Computed values

Task: estimate the MACE-MPA-0 (machine-learned potential) result for BaSrCuSb2 (Cmc2_1, no. 36).
Answer: volume 34.3 Å³/atom

Q: What does r²SCAN+rVV10 give for SnTi2S2Se4 (C2, no. 5)?
A: The volume is 22.9 Å³/atom.

Q: What does HSE06+D3(BJ) give for VS2 (R3m, no. 160) (-3.6% uniaxial strain along [1-100])?
A: The volume is 15.9 Å³/atom.

Q: What does r²SCAN+D3(BJ)-ATM give for CsAuO2 (Cmcm)?
A: The volume is 24.1 Å³/atom.

Q: What does GGA-PBEsol give for rhombohedral BaTiO3 (R3m, no. 160) (+1.6% biaxial strain in the (11-20) plane)?
A: The volume is 13.0 Å³/atom.
In experiments on unstrained BaTiO3 (R3m), the volume is 12.84 Å³/atom (diffraction).

Task: estimate the HSE result for Cd2HgS2Se (Cm).
Answer: volume 26.8 Å³/atom

Q: What does GFN1-xTB (tight binding) give for In4P3As (Pmm2, no. 25)?
A: The volume is 26.9 Å³/atom.

Task: estimate the MACE-MPA-0 (machine-learned potential) result for TiAg3Te4 (P-43m, no. 215).
Answer: volume 34.9 Å³/atom

Q: What does Tersoff (force field) give for GeSi3 (P-4m2, no. 115) (at 0.5 GPa)?
A: The volume is 20.5 Å³/atom.

Task: estimate the r²SCAN result for Al2AsSb (P4/nmm, no. 129).
Answer: volume 21.4 Å³/atom

Task: estimate the HISS result for CdHg3Te4 (I-42m, no. 121).
Answer: volume 34.6 Å³/atom

Q: What does HSE give for MgO2 (Pa-3) (-3% biaxial strain in the (001) plane)?
A: The volume is 9.0 Å³/atom.

Task: estimate the GGA-PBEsol result for SrCaPtCu (F-43m).
Answer: volume 22.5 Å³/atom

Task: estimate the HSE result for Ba2Pb3SnS6 (C2, no. 5).
Answer: volume 28.8 Å³/atom

Task: estimate the GGA-PBEsol result for RbNa2YCl6 (R3, no. 146).
Answer: volume 28.6 Å³/atom

Task: estimate the PET-OMat-S (machine-learned potential) result for SrCdSn2P4 (I-4, no. 82).
Answer: volume 28.9 Å³/atom

Task: estimate the GGA-PBEsol result for Ru7Rh (Cmm2, no. 35).
Answer: volume 13.3 Å³/atom

Q: What does r²SCAN give for RbBaHgBi (F-43m, no. 216)?
A: The volume is 39.1 Å³/atom.

Q: What does HSE give for IrPtAl2 (Cmme, no. 67)?
A: The volume is 14.1 Å³/atom.

Task: estimate the GGA-PBEsol result for Sr3CaBr8 (I4/mmm, no. 139).
Answer: volume 31.6 Å³/atom

Task: estimate the MS-PBEl result for AlPS3Se (P1, no. 1).
Answer: volume 25.3 Å³/atom

Task: estimate the PET-OMAD-S+D3(BJ) (machine-learned potential) result for CdZn2HgSeTe3 (Cm) (-1% biaxial strain in the (001) plane).
Answer: volume 28.3 Å³/atom

Q: What does r²SCAN give for Mn3Pt2 (P4/mmm) (remark: not the ground state; doubtful)?
A: The volume is 15.1 Å³/atom.

Task: estimate the r²SCAN result for Ti6Ga2C (Fm-3m) (remark: doubtful).
Answer: volume 15.2 Å³/atom